| Crystal | Symmetry | System | measured | Method | Remark | Calculated energy band gap [eV] |
|---|---|---|---|---|---|---|
| cubic Rb2LiCdF6 | #225 | - | - | DFT-LDA | - | 0.00 |
| Pb4Sn3Se2Te5 | R3m | - | - | HSE06 hybrid DFT | doubtful: the cell may not be fully relaxed | 0.58 |
| monoclinic CuGaTeS | #9 | (001) plane strained biaxially by -2% | - | B3PW91 | - | 2.00 |
| trigonal Ba3SrNb2O9 | #164 | +2.4% uniaxial deformation along [11-20] | - | HSE06 hybrid DFT | - | 4.35 |
| MnSnS4 | P2/m | spins alternating (001) planes | - | GW (G0W0@HSE06) | - | 1.14 |
| tetragonal Mn6In2N | #123 | - | - | DFT (PBEsol) | - | 0.00 |
| 4H-ZnS | P63mc | +0.5% biaxial strain in the (11-20) plane | unstrained ZnS (4H, P63mc): band gap 3.85 eV | GW (G0W0@r2SCAN) | - | 3.47 |
| Ti3MoSi2 | Fmm2 | - | - | DFT (PBEsol) | - | 0.00 |
| monoclinic In4GaAlN3As3 | #8 | - | - | HSE06 hybrid DFT | - | 0.00 |
| orthorhombic MgZn3O4 | #26 | - | Mg0.25Zn0.75O (alloy, wurtzite, P63mc): band gap 3.8 eV (film, 300 K, optical absorption) | HSE06 hybrid DFT | - | 3.02 |
| tetragonal NiCu6Zn | #123 | (001) plane strained biaxially by -0.75% | - | optPBE-vdW | - | 0.00 |
| K2ZnCl2Br2 | I4/mmm | on the lattice of K2CdCl2Br2 | - | r2SCAN meta-GGA | - | 3.34 |
| YGeTaO6 | P312 | - | - | DFT-LDA | - | 3.30 |
| trigonal KMnVF6 | #149 | (0001) plane strained biaxially by -3% | - | SCAN0 | - | 5.01 |
| cubic V2Ti2O7 | #227 | - | - | r2SCAN meta-GGA | - | 0.76 |
| SnS2 | P21/c | -3% biaxial strain in the (100) plane | unstrained SnS2 (P-3m1): band gap 2.28 eV (single crystal, XPS and inverse photoemission) | B1WC | - | 3.00 |
| In3Al2As2Sb3 | R3m | -3% biaxial strain in the (0001) plane | - | vdW-DF-C09 | - | 0.00 |
| orthorhombic Ta6CrMo5 | #71 | (010) plane strained biaxially by +1.5% | - | HSE12 | - | 0.00 |
| rhombohedral Ag4Sn3Se8 | #166 | (11-20) plane strained biaxially by -2.4% | - | HSE06 hybrid DFT | - | 0.00 |
| tetragonal Cs2WF5 | #123 | - | - | DFT (PBEsol) | doubtful: a missing or small moment may come from starting with too little spin, or none | 0.00 |
| trigonal Ti3VC2P2 | #164 | +2.4% uniaxial deformation along [0001] | - | PBEsol+DMFT | - | 0.00 |
| Ni2Al3 | I4/mmm | - | - | DFT-LDA | - | 0.00 |
| tetragonal SiGe4C3 | #121 | - | - | GFN1-xTB (tight binding) | - | 0.63 |
| HoSCl | Pmmn | at 8 GPa | - | r2SCANh | - | 2.44 |